DFT results

formula	symmetry	system	measured	method	remark	result
Pd$_{3}$Co$_{7}$	C2/m	-	-	HSE03	-	calculated electronic band gap 0.00 eV
VAl$_{4}$	Im-3m	-	-	MACE-MPA-0 (machine-learned potential)	-	Voigt–Reuss–Hill shear modulus 29.57 GPa; Hill-averaged Young's modulus 77.45 GPa; elastic stiffness c11 82.87 GPa; elastic stiffness c12 60.23 GPa; elastic stiffness c44 54.98 GPa; Poisson's ratio (Hill) 0.309
brannerite-type ZnV$_{2}$O$_{6}$	-	+3% biaxial strain in (010), no Poisson relaxation	unstrained ZnV2O6 (C2/m): smallest direct gap = 2.6 eV (powder, diffuse reflectance)	HSE	-	calculated smallest valence-to-conduction band gap at the same k-point 3.808 eV
C$_{2}$As$_{2}$F$_{12}$N$_{2}$Te$_{4}$	P2$_{1}$/c	at 4 GPa	-	HSE06+D3(BJ)	-	atomic volume 15.7 Å3/atom
VW3NiSi7	Pmm2	-	-	GGA-PBEsol	-	formation energy 0.01 eV atom⁻¹
KAuCdS2	P2/c	-0.5% uniaxial strain along [100]	-	r²SCANh	-	calculated electronic band gap 2.93 eV
La2Ni4AuSi3	P-4m2	-	-	SevenNet-l3i5 (machine-learned potential)	-	formation energy -0.68 eV atom⁻¹
CaTiH$_{4}$	R-3m	-	-	GGA-PBEsol	-	elastic stiffness c33 187.5 GPa; elastic stiffness c44 55.73 GPa; Poisson's ratio (Hill) 0.260; isotropic aggregate V$_{P}$ 7.369 km/s; S-wave velocity of the polycrystalline material 4.198 km/s; θ$_{D}$ from the mean sound velocity 664.1 K
YGe$_{2}$	P6/mmm	-	-	MS2	-	DOS within ~0.2 eV of E$_{F}$ 0.453 states/eV per atom; average Fermi velocity 7.095 10⁵ m/s
MgHfN$_{2}$	P3m1	-0.5% (11-20) biaxial strain	-	r²SCAN	-	atomic volume 12.3 Å3/atom
USrO$_{4}$	R-3m	-	-	GGA-PBEsol	doubtful: two programs disagree under PBEsol	average electron effective mass 3.98 m_e
Rh4Co4Hg4Al3Ga	P-43m	at 6 GPa	-	SCAN+rVV10	-	net magnetization 0.37 μB/atom
SrTe$_{3}$	P-42$_{1}$m	at 2 GPa	-	HSE	-	ΔV/V -5.569 %
Cd$_{2}$Zn$_{2}$Se$_{3}$Te	C2	+0.5% (001) biaxial strain	-	evGW0@r²SCAN	-	calculated smallest valence-to-conduction band gap at the same k-point 1.780 eV
post-perovskite Mn2O3	Cmcm	-	Mn2O3 (ζ, perovskite, P-1): band gap = 0.45 eV (direct)	HSE	-	calculated electronic band gap 1.14 eV
RbNa$_{2}$Ag$_{3}$P$_{2}$	R-3m	-	-	PET-OMAD-S (machine-learned potential)	-	atomic volume 23.1 Å3/atom
BaSn2Te3	P-3m1	P-3m1 order with 33% unlike pairs	-	HSE	-	lattice constant a 4.649 angstrom; cell length c 11.52 angstrom; crystallographic density D$_{x}$ 5.833 g/cc; nearest-neighbor distance averaged over all atoms 3.265 angstrom
MgPbS$_{2}$	Pmc2$_{1}$	lattice fixed to that of MgHgS$_{2}$	-	AM05	-	calculated electronic band gap 0.68 eV
Sr$_{2}$Pb$_{4}$O$_{4}$BrCl$_{3}$	P1	-	-	HSE	-	calculated electronic band gap 3.37 eV
ScHOSe	P2$_{1}$/m	-	-	r²SCAN	-	average electron effective mass 1.24 m_e
ScIn3N4	P-43m	-	-	SG4	-	compression modulus 139 GPa
B$_{7}$AlAs$_{2}$Sb$_{6}$	Pm	-	-	HSE	-	calculated electronic band gap 0.45 eV
NaOH	R3m	-	-	GGA-PBEsol	doubtful	nearest-neighbor distance averaged over all atoms 1.389 angstrom
Hf8Ni4As3P	Cm	-0.75% biaxial strain in the (001) plane	-	GGA-PBEsol	-	DOS within ~0.4 eV of E$_{F}$ 0.643 states/eV per atom; E$_{strained}$ − E$_{unstrained}$ 1.703 meV/atom; half-trace of the in-plane stress tensor (compression negative) -2.294 GPa